Computed values

## PbGeBi₂ (space group R3m, rhombohedral)
PBEsol results
average DOS within approximately ±0.2 eV of the Fermi level: 0.570 states/eV per atom
mean carrier speed at the Fermi energy: 8.718 10⁵ m/s

## RhCu (space group P6₃/mmc, hexagonal), fixed CoCu cell
r2SCAN+rVV10 results
remark: doubtful
average DOS within approximately ±0.2 eV of the Fermi level: 0.942 states/eV per atom
spin polarization near the Fermi level: -31.42 %

## HfTi2N2O (space group I4mm)
PBEsol results
average DOS within approximately ±0.2 eV of the Fermi level: 0.463 states/eV per atom

## CoPd₅Cl₂, free-standing 2D crystal
r2SCAN results
average DOS within approximately ±0.2 eV of the Fermi level: 0.728 states/eV per atom
spin polarization near the Fermi level: -55.86 %
maximum atom-resolved spin moment: 2.451 μ_B

## LaRhSi3 (space group I4mm)
PBEsol results
average DOS within approximately ±0.2 eV of the Fermi level: 0.353 states/eV per atom
intraband plasma frequency ωp (isotropic average): 4.113 eV
unscreened plasma energy in the basal plane: 4.285 eV
ωp ∥ c: 3.746 eV
directionally averaged resistivity–mean free path product: 17.06 10⁻¹⁶ Ω m²
basal-plane resistivity scaling figure of merit (ρ0λ): 15.95 10⁻¹⁶ Ω m²

## Ag₆ZnSi (space group Pmm2, orthorhombic), +2.25% biaxial strain parallel to (001)
r2SCAN results
average DOS within approximately ±0.2 eV of the Fermi level: 0.238 states/eV per atom
strain energy: 7.532 meV atom⁻¹
mean biaxial stress (tension positive): 3.071 GPa

## copper(II) fluoride (space group P4₂/mnm, tetragonal)
PBEsol results
average DOS within approximately ±0.2 eV of the Fermi level: 0.859 states/eV per atom
maximum atom-resolved spin moment: 0.551 μ_B
expt.: CuF2 (monoclinic distorted rutile, P21/c): ordered moment = 0.75 μB (for Cu, neutron powder diffraction)

## GaAlO₃ (space group Pm-3m, cubic)
PBE+rVV10L results
average DOS within approximately ±0.2 eV of the Fermi level: 0.455 states/eV per atom

## NbMoSe₄ (space group P-6m2, hexagonal)
optB88-vdW results
average DOS within approximately ±0.2 eV of the Fermi level: 0.486 states/eV per atom

## simple cubic bismuth (space group Pm-3m, cubic)
vdW-DF-cx results
average DOS within approximately ±0.2 eV of the Fermi level: 0.531 states/eV per atom
mean carrier speed at the Fermi energy: 17.33 10⁵ m/s

## ZrNiSi₄ (space group R-3m, rhombohedral), fixed TiNiSi₄ cell
r2SCAN results
average DOS within approximately ±0.2 eV of the Fermi level: 0.223 states/eV per atom

## ZrTiCu2 (space group Amm2), +0.8% biaxial strain in the (100) plane
optB86b-vdW results
average DOS within approximately ±0.2 eV of the Fermi level: 1.167 states/eV per atom
mean carrier speed at the Fermi energy: 1.922 10⁵ m/s

## InGa₄PSb₄ (space group R3m, rhombohedral)
vdW-DF-cx results
average DOS within approximately ±0.2 eV of the Fermi level: 0.063 states/eV per atom

## ZrTi3Si3Ge (space group Pm)
PW91 results
average DOS within approximately ±0.2 eV of the Fermi level: 0.300 states/eV per atom

## MnFe₃Ni₄ (space group P2/m, monoclinic), (001) plane strained biaxially by +1.5%, remaining dimensions unchanged
PBEsol results
average DOS within approximately ±0.2 eV of the Fermi level: 0.927 states/eV per atom
spin polarization near the Fermi level: -3.43 %
maximum atom-resolved spin moment: 2.564 μ_B
mean biaxial stress (tension positive): 6.530 GPa

## RhCoAl2 (space group P4/mmm)
WC results
average DOS within approximately ±0.2 eV of the Fermi level: 0.354 states/eV per atom
mean carrier speed at the Fermi energy: 3.576 10⁵ m/s
spin polarization near the Fermi level: 23.98 %
maximum atom-resolved spin moment: 0.250 μ_B

## BaFe₂S₄ (space group I4/m, tetragonal), uniaxial strain ∥ [001]: -1.5%
LAK results
remark: doubtful: the average over energy may be far from the value at the Fermi level itself, and can even change the other way
average DOS within approximately ±0.2 eV of the Fermi level: 0.696 states/eV per atom

## Pt3PdGeSi3 (space group Pm), -3.6% uniaxial strain along [010], other dimensions held
PBE results
average DOS within approximately ±0.2 eV of the Fermi level: 0.241 states/eV per atom

## CoPdB (space group Fmmm, orthorhombic), fixed CoNiB cell
PBE results
average DOS within approximately ±0.2 eV of the Fermi level: 0.604 states/eV per atom
spin polarization near the Fermi level: -12.84 %
maximum atom-resolved spin moment: 0.444 μ_B

## MgLiBi (space group F-43m, cubic)
PBEsol+SOC results
average DOS within approximately ±0.2 eV of the Fermi level: 0.250 states/eV per atom
Voigt–Reuss–Hill shear modulus: 15.72 GPa
Young's modulus E in the Hill approximation: 40.80 GPa
stiffness matrix element C11: 46.47 GPa
stiffness matrix element C12: 27.22 GPa
stiffness matrix element C44: 21.84 GPa

## NbWS3Se (space group P3m1)
r2SCAN+rVV10+SOC results
average DOS within approximately ±0.2 eV of the Fermi level: 0.442 states/eV per atom

## Co₂Pd (space group P-3m1, trigonal), uniaxial strain ∥ [0001]: -1.5%
PBEsol results
average DOS within approximately ±0.2 eV of the Fermi level: 0.886 states/eV per atom
mean carrier speed at the Fermi energy: 3.639 10⁵ m/s
spin polarization near the Fermi level: -63.60 %
maximum atom-resolved spin moment: 1.789 μ_B

## Cd₂InAsO₂ (space group I4/mmm, tetragonal)
PBE results
average DOS within approximately ±0.2 eV of the Fermi level: 0.118 states/eV per atom

## B1 indium nitride
WC results
average DOS within approximately ±0.2 eV of the Fermi level: 0.048 states/eV per atom